First-principles data

CdGa2SiAs4 (I-42m) was studied in MACE-MPA-0 (machine-learned potential), where its elastic stiffness coefficient c44 equals 36.65 GPa, its Voigt-Reuss-Hill Poisson ratio ν_VRH equals 0.318, its aggregate compressional wave velocity V_P equals 4.443 km s⁻¹, its polycrystalline transverse sound velocity equals 2.296 km s⁻¹ and its Debye temperature from elastic constants equals 264.1 K.
TaW2Ti intermetallic (Pm, no. 6) was studied in PET-OMAD-S (machine-learned potential), where its E_form equals -0.04 eV/atom.
HfSiO4 (F-43m, no. 216) was studied in DFT (LDA), where its calculated VBM–CBM gap equals 4.73 eV. Measurements on HfSiO4 (amorphous) find a band gap of 6.0 eV.
Nb3RuCN2 (Immm) was studied in DFT-HSE06, where its E_form equals -0.68 eV/atom.
KAlS2 (potassium aluminum sulfide) (C2/c, no. 15) was studied in PET-OMAD-S (machine-learned potential), where its atomic volume equals 26.1 Å3/atom.
S (Cmme) (at 8 GPa) was studied in r2SCAN+D3(BJ), where its lowest Γ-point phonon frequency excluding acoustic modes (imaginary reported as negative) equals 119.0 cm⁻¹.
Sc4RuIr3 (I4/mmm) was studied in DFT (LDA) (remark: doubtful: it includes the strain energy of another functional's geometry), where its E_form equals -0.94 eV/atom.
Within DFT-r2SCAN, SrCa2Tl2As4 (strontium calcium thallium arsenide) (C2/m, no. 12) (remark: without LO-TO splitting) is found to have a highest phonon wavenumber at q = 0 (without LO–TO splitting) of 203 cm⁻¹.
Within DFT-HSE06, K2HSI (P21/m, no. 11) is found to have a calculated lowest direct band-gap energy E_dir of 4.613 eV.
TaCdAg intermetallic (P4/nmm, no. 129) was studied in DFT-PBEsol, where its atomic volume equals 17.8 Å3/atom.
Within DFT-HSE06, PdZn2 (Fm-3m) (on the lattice of PdAl2) (remark: without LO-TO splitting) is found to have a highest phonon wavenumber at q = 0 (without LO–TO splitting) of 183 cm⁻¹.
Within HISS, IrIn6 (P4/mmm) (+1.5% biaxial strain in the (110) plane) (remark: doubtful) is found to have a density of electronic states g(E) within roughly 0.2 eV on either side of the Fermi level of 0.401 states/eV per atom.
Within Hartree-Fock, CoC2N2S2 (P-1) is found to have a net spin moment of 0.00 μB per atom.
Within OFR2, Ba2Zn3S5 (barium zinc sulfide) (Cmmm, no. 65) is found to have an atomic volume of 24.5 Å3/atom.
Sc2RuCd2 (I4/mmm) was studied in DFT-PBEsol, where its bulk modulus K equals 89 GPa.
Within PET-MAD-S 1.6+D3(BJ) (machine-learned potential), AgYCaSSe2 (Cmcm, no. 63) is found to have a lowest Γ-point phonon frequency excluding acoustic modes (imaginary reported as negative) of 53.74 cm⁻¹.
Within DFT-HSE06, MgLaNiSi2 (magnesium lanthanum nickel silicide) (I-4m2, no. 119) is found to have a calculated VBM–CBM gap of 0.00 eV.
CaAgCuSi2 (I-4m2) (at 6 GPa) was studied in DFT-HSE06, where its calculated VBM–CBM gap equals 0.00 eV.
Within DD-PBE0, Sn3GeO8 (P-4m2, no. 115) (biaxially strained by +1% in the (110) plane) is found to have a calculated VBM–CBM gap of 3.54 eV.
Within PET-OMat-S+D3(BJ) (machine-learned potential), δ-GaSe (-2% uniaxial deformation along [1-100]) is found to have an atomic volume of 24.2 Å3/atom. Experimentally, unstrained GaSe (P63mc) has a volume of 24.41 Å³/atom (diffraction).
Within BEEF-vdW, IrNi5 (Cmmm) (-2.25% biaxial strain in the (010) plane) is found to have a density of electronic states g(E) within roughly 0.2 eV on either side of the Fermi level of 1.521 states/eV per atom, a DOS spin polarization near E_F of -44.88 % and a max. atomic spin moment m_s of 0.676 μ_B.
Within DFT-r2SCAN, L10 PtCo (P4/mmm, no. 123) is found to have a density of electronic states g(E) within roughly 0.4 eV on either side of the Fermi level of 0.829 states/eV per atom, a DOS spin polarization near E_F of -63.97 % and a max. atomic spin moment m_s of 2.171 μ_B. Experimentally, PtCo (P4/mmm) has an ordered moment of 1.7 μB (for Co, on a powder).
Within PET-OMAD-S (machine-learned potential), Sc4SiSe3 (I4/mmm, no. 139) (+1% uniaxial deformation along [100]) (remark: without LO-TO splitting) is found to have a highest phonon wavenumber at q = 0 (without LO–TO splitting) of 366 cm⁻¹.
Within HSE06+D3(BJ), CF5NS2 (P-1, no. 2) (P = 1 GPa) is found to have a calculated VBM–CBM gap of 4.63 eV.
Within HSEsol, GaPSiSe (P3m1, no. 156) (with the lattice vectors of GaPSiS) is found to have a calculated lowest direct band-gap energy E_dir of 2.584 eV.
Within PBEsol+SOC, Ba2Pd3 (Immm) is found to have a density of electronic states g(E) within roughly 0.2 eV on either side of the Fermi level of 0.336 states/eV per atom.
Within DD-RSH-CAM, Li2GeSe3 (Imm2, no. 44) (biaxially strained by -1% in the (001) plane) is found to have a calculated VBM–CBM gap of 2.18 eV.
ZnInAl3 intermetallic (Cm, no. 8) was studied in DFT-PBEsol, where its Debye temperature from elastic constants equals 237.2 K.
Sr2Ag3Al (Cm) was studied in DFT-PBEsol, where its E_form equals -0.27 eV/atom.
YLa2F3Br6 (C2/m, no. 12) was studied in HSE06+D3(BJ), where its E_form equals -3.00 eV/atom.
W4S7Se (Cm, no. 8) was studied in PET-MAD-S 1.6+D3(BJ) (machine-learned potential), where its atomic volume equals 18.4 Å3/atom.
Within DFT-HSE06, RhIr2Al4 intermetallic (R-3m, no. 166) is found to have a density of electronic states g(E) within roughly 0.2 eV on either side of the Fermi level of 0.360 states/eV per atom.